Calculated properties

| crystal | symmetry | functional | average volume per atom [Å³/atom] | experimental value |
|---|---|---|---|---|
| rocksalt ScS | Fm-3m | GGA-PBEsol | 17 | volume = 17.23 Å³/atom (diffraction) |
| Hf2CoCuSn2 | P-4m2 | r²SCAN | 19 | - |